Calculated properties

Measurements on KCl (Fm-3m) find a volume of 31.08 Å³/atom (298 K, diffraction).
Task: estimate the LDA result for rock-salt potassium chloride (space group Fm3̄m).
Answer: volume 28.0 A^3/atom